Experiment gives unstrained BaTiO3 (R3m) a volume of 12.84 Å³/atom (diffraction).
Q: What does GGA-PBEsol give for rhombohedral BaTiO3 (R3m) ((0001) plane strained biaxially by -3%)?
A: The average volume per atom is 12.2 Å3/atom.

Q: What does MEAM (force field) give for B2 PdAl (Pm-3m) (-0.5% biaxial strain in the (110) plane)?
A: The average volume per atom is 13.2 Å3/atom.

Measurements on LaP (Fm-3m) find a volume of 27.34 Å³/atom (diffraction).
Task: estimate the PET-MAD-S 1.6 (machine-learned potential) result for rock-salt LaP (Fm-3m).
Answer: average volume per atom 27.4 Å3/atom

Task: estimate the GGA-PBE result for Ta2CrN3 (P-6).
Answer: average volume per atom 10.8 Å3/atom

Task: estimate the GGA-PBEsol result for W3MoO12 (Pmmm).
Answer: average volume per atom 13.6 Å3/atom

Task: estimate the revTPSS result for W3Nb (P2/m).
Answer: average volume per atom 16.2 Å3/atom

Q: What does PET-OMat-S (machine-learned potential) give for KCuWN2 (P-4m2)?
A: The average volume per atom is 17.0 Å3/atom.

Q: What does GGA-PBEsol give for AgCuSn8 (C222)?
A: The average volume per atom is 24.6 Å3/atom.

Q: What does rev-vdW-DF2 give for SnGeO2 (Pmn21)?
A: The average volume per atom is 18.1 Å3/atom.

As measured, unstrained YB2 (P6/mmm) has a volume of 12.12 Å³/atom (diffraction).
Q: What does PET-OMAD-S (machine-learned potential) give for AlB2-type YB2 (P6/mmm) (uniaxially strained by +0.75% along [1-100])?
A: The average volume per atom is 11.9 Å3/atom.

Task: estimate the optB88-vdW result for MgCdZn2O4 (Pm).
Answer: average volume per atom 13.2 Å3/atom

Task: estimate the MACE-MPA-0 (machine-learned potential) result for Mg2Co3Pd3C2 (P-4m2).
Answer: average volume per atom 12.3 Å3/atom

Task: estimate the GGA-PBE result for CoAl2 (I4/mmm).
Answer: average volume per atom 12.9 Å3/atom

Task: estimate the GGA-PBE result for NbSi (Cmmm).
Answer: average volume per atom 15.8 Å3/atom

Task: estimate the PBE+D3(BJ) result for ZnHgI4 (P-4m2) (uniaxially strained by -2.4% along [100]).
Answer: average volume per atom 37.3 Å3/atom

Task: estimate the EAM (force field) result for Fe2Co3Pt3 (P4mm).
Answer: average volume per atom 12.4 Å3/atom